Cu3Al in P63/mmc by PBEsol -> E_f -0.20 eV/atom; vs observed: Cu3Al (phase not stated): formation enthalpy = -16.8 kcal/mol (298 K)
FeRuB2 in No. 44 by PBEsol -> E_f -0.28 eV/atom
Nb2MoCo in No. 123, +3.6% uniaxial strain along [001], other dimensions held by r2SCAN+rVV10 -> magnetic moment per atom 0.34 Bohr magnetons per atom
magnesium metagermanate in No. 11 by mBJ (remark: doubtful) -> reciprocal of the direction-averaged inverse hole effective mass 4.059 m₀
NaYSeTe in No. 160 by HSE06 -> calculated minimum direct band gap 3.062 eV
Nb3Mo in No. 123 by r2SCAN -> volume 17.3 Å^3/atom
SrPdAl3 in No. 107 by vdW-DF3-opt1 -> volume 20.8 Å^3/atom
anatase titania in No. 141, +0.5% uniaxial strain along [110] by r2SCAN -> volume 11.5 Å^3/atom; vs observed: unstrained TiO2 (I41/amd): volume = 11.37 Å³/atom (298 K, diffraction)
Ga2S2Te in Cc, -1.5% uniaxial strain along [100] by r2SCAN -> calculated minimum direct band gap 2.170 eV
BaSnWO6 in P312 by r2SCAN+D3(BJ)-ATM -> E_f -2.45 eV/atom
Ta4CoCuAl4 in No. 38 by PBEsol -> volume 15.0 Å^3/atom
PbIrF6 in No. 148 by SevenNet-l3i5 (machine-learned potential) -> elastic modulus C44 13.55 GPa, Poisson's ratio ν_H in the Hill approximation 0.221, longitudinal wave speed c_L in a polycrystal 2.056 km/s, shear sound speed (polycrystalline) 1.230 km/s, Debye temperature from elastic constants 153.6 K
Ga3AlBP5 in No. 160, -1.5% uniaxial strain along [11-20] by HSE06 -> lowest optical-branch frequency at the BZ center (negative for an imaginary mode) 64.23 cm-1
SrAgZnGe2 in No. 119 by PET-OMat-S (machine-learned potential) -> lowest optical-branch frequency at the BZ center (negative for an imaginary mode) 43.18 cm-1
Hg2Mn3S2Te3 in No. 160 by PBEsol (remark: not the ground state) -> magnetic moment per atom 1.46 Bohr magnetons per atom
Mg2CdZnSe4 in No. 111, on the lattice of Mg2CdZnS4 by DSH -> calculated band gap 3.87 eV
rhombohedral barium titanium oxide in No. 160, -2.4% uniaxial strain along [1-100] by HSE06 -> calculated band gap 3.67 eV; vs observed: unstrained BaTiO3 (tetragonal perovskite): band gap = 3.2 eV (approximate value)
BeCu2PbTe4 in No. 82 by PET-OMat-S (machine-learned potential) -> bulk modulus B 47 GPa
2H-barium nickel trioxide by PBEsol (remark: doubtful) -> mean high-frequency relative permittivity 6.325, mean long-wavelength refractive index 2.515
WRu2Ni in No. 123, -1% uniaxial strain along [001] by r2SCAN -> lowest optical-branch frequency at the BZ center (negative for an imaginary mode) 116.1 cm-1
Pd2Ni2GeSi in No. 99 by r2SCAN-L -> E_f -0.49 eV/atom
Ag2Ga2TeS3 in No. 5 by HSE06 -> mass per unit volume 5.045 g/cc, mean nearest-neighbour (NN) spacing 2.404 Å, a 12.18 Å, length of lattice vector b 5.835 Å, unit cell dimension c 6.048 Å, interaxial angle β in the conventional cell 117.6 deg
Cu2GaAlS4 in No. 121 by HSE06 -> calculated minimum direct band gap 2.168 eV
NaCdSb in No. 194 by rSCAN -> calculated minimum direct band gap 0.440 eV